Simulation summary

Crystal & Symmetry & measured & Functional & Remark & Result \\
\hline
2H-AlN & - & AlN (F-43m): highest zone-centre phonon 646 cm⁻¹ (film, infrared spectroscopic ellipsometry) & r²SCAN & without LO-TO splitting & top zone-centre optical mode 740 cm^-1 \\
C15 HfCo2 & Fd-3m & volume 13.68 Å³/atom (diffraction) & PET-OMat (a learned potential that was trained on PBE), at its own relaxed structure and not DFT's & - & V/N 13.5 A^3/atom \\